r2SCAN+rVV10 run on anti-CdCl2-type cesium oxide finished: formation energy from the elements = -1.20 eV per atom [lab value: formation enthalpy = -345.9 kJ/mol (298 K, thermochemical tables)]
r2SCAN+rVV10 run on CdClF in P4/nmm finished: formation energy from the elements = -1.92 eV per atom
r2SCAN+rVV10 run on Na3AuPo2 in R-3c finished: formation energy from the elements = -0.69 eV per atom
r2SCAN run on yttrium platinum borocarbide (YPt2B2C) in I4/mmm, tetragonal finished: formation energy from the elements = -0.70 eV per atom
r2SCAN run on Na2ZrF6 in C2/c finished: formation energy from the elements = -3.64 eV per atom
r2SCAN+rVV10 run on Li2HfBr6 in P-31m, trigonal finished: formation energy from the elements = -1.63 eV per atom
r2SCAN run on CaNi2Si2 in I4/mmm, tetragonal finished: formation energy from the elements = -0.51 eV per atom
r2SCAN run on ZrPtGe in Pnma, orthorhombic finished: formation energy from the elements = -1.06 eV per atom